Calculated properties

DFT-r2SCAN predicts that ZrO [C2/m] has a volume of 14 Å³/atom. In the lab, ZrO (Fm-3m) shows a volume of 12.33 Å³/atom (diffraction).
MS-B86bl gives a neutral O interstitial in Y2Pt8P [Cm] (33-atom cell, from the pure elements) (remark: doubtful: it includes the strain energy of another functional's geometry) a formation energy of -0.9 eV.
DFT-PBEsol gives a neutral vanadium vacancy (Vac_V) in a sheet of TiV2Se6 (27-atom host supercell) a density of states within about 0.4 eV of the Fermi level of 0.535 states/eV per atom, a net spin moment of the cell of 0.000 μB and a largest spin moment on one atom of 0.000 μB.
DFT-r2SCAN predicts that Au4Ag3Bi [Pmma] has a lattice constant a of 9.532 Å, a lattice constant b of 6.263 Å and a lattice constant c of 5.084 Å.
DFT-r2SCAN gives a neutral Al vacancy (V_Al) (next to 6 Al, 2 Mo, 2 Ni and 2 Ti) in TiMoNi2Al4 [Pmm2] (32-atom host supercell) a density of states within about 0.4 eV of the Fermi level of 0.644 states/eV per atom.
DFT-HSE06 predicts that Zr2Mo2C3 [R3m] has a theoretical band gap of 0.0 eV.
AM05 predicts that NaCuBrI(11-20) surface [P3m1] (4.3-Å-thick slab) has an ionization energy of 4.7 eV.
MS-B86bl gives a sheet of Ti2PdS6 [P-1] (2 layers) an ionization energy of 5.5 eV.
r²SCAN+D3(BJ)-ATM predicts that Na3AuO2(100) surface [P4_2/mnm] (14.5-Å-thick slab) has a surface energy of 0.7 J/m2.
HISS gives the (010) surface of MgBeSe2 [Cm] (9.6 Å film) (remark: doubtful: it includes the strain energy of another functional's geometry) a surface energy of 0.4 J/m2.
DFT-r2SCAN predicts that Mo3CoNi2Si3 [Imm2] has a volume of 14 Å³/atom.
DFT-PBEsol predicts that a neutral Ga vacancy (V_Ga) in AuGaSe2 [Cc] (32-atom host supercell) (remark: doubtful: the moment doesn't fit the electron count, so bands are partly filled on this k-mesh) has a net spin moment of the cell of 0.502 μB and a largest spin moment on one atom of 0.117 μB.
HISS gives MgTi2Pd4Zn [R-3m] a density of states within about 0.4 eV of the Fermi level of 0.561 states/eV per atom.
DFT (LDA) gives an I-on-S substitution (I_S) (site 2 of 3) in Sb4S3SeTe2 [R3m] (doped with 16.7% iodine) (remark: doubtful) a net spin moment of the cell of 0.365 μB and a largest spin moment on one atom of 0.104 μB.
HISS gives MgZn2V2O8 [C2/m] a theoretical band gap of 5.4 eV.
DFT-HSE06 gives Pt2PdCu3(110) surface [P4/mmm] (7.7-Å-thick slab) a work function of 5.1 eV.
DFT-HSE06 predicts that Ta6CrRu(100) surface [I4/mmm] (6.7-Å-thick slab) has a density of states within about 0.2 eV of the Fermi level of 0.921 states/eV per atom.
TASK predicts that In2Al2PSb3 [P1] has a theoretical widest gap near the Fermi level of 1.104 eV and a theoretical gap between filled and empty levels of 1.104 eV.
DFT (LDA) gives RhCoNi4Al6 [Pmm2] a density of states within about 0.4 eV of the Fermi level of 0.520 states/eV per atom and a largest spin moment on one atom of 0.020 μB.
DFT-r2SCAN predicts that Ba3LaS4 [P2/c] has a volume of 31 Å³/atom.
DFT-HSE06 predicts that CdBiSb(11-20) surface [P3m1] (8.5-Å-thick slab) (remark: doubtful: it includes the strain energy of another functional's geometry) has a surface energy of 0.2 J/m2.
HISS gives a neutral S vacancy (Vac_S) in V2S [P4/nmm] (24-atom host supercell) a density of states within about 0.4 eV of the Fermi level of 0.477 states/eV per atom.
DFT-PBEsol predicts that neutral antisite Al on the Ru sublattice (Al_Ru) (8-fold site) in Ru3CuAl4 [Pmmm] (32-atom host supercell) has a density of states within about 0.4 eV of the Fermi level of 0.319 states/eV per atom.
DFT-HSE06 predicts that Mo2TiSe3Te3 [Cm] (remark: doubtful: it includes the strain energy of another functional's geometry) has a formation energy of -0.6 eV/atom.